First-principles data

formula	space group	method	volume [Å³/atom]	experimental value
K3UCl7	Cm	r2SCAN+U	31.7	-
tetragonal Pt6ZrMg	#123	DFT-r2SCAN	15.7	-
monoclinic silicon	#11	DFT-r2SCAN	20.7	Si (Fd-3m): volume = 20.02 Å³/atom (diffraction)
KNa4Ag3F12	Im-3	DFT-r2SCAN	14.0	-
orthorhombic TiCu2S3	#36	DFT-r2SCAN	18.6	-
tetragonal Ga2Ru4FeMn	#123	DFT-r2SCAN	13.2	-
tetragonal Au2RhTi	#129	DFT-r2SCAN	16.0	-
rhombohedral YLi2AtO6	#148	DFT-r2SCAN	12.3	-
tetragonal MgLaCa14	#123	DFT-r2SCAN	41.5	-
Ca2Pd5Zn2Bi	P4/mbm	DFT-r2SCAN	18.4	-
rhombohedral Al4Ir2RuLa	#166	DFT-r2SCAN	17.4	-
rhombohedral LiGeCl3	#160	r2SCAN+rVV10	25.2	-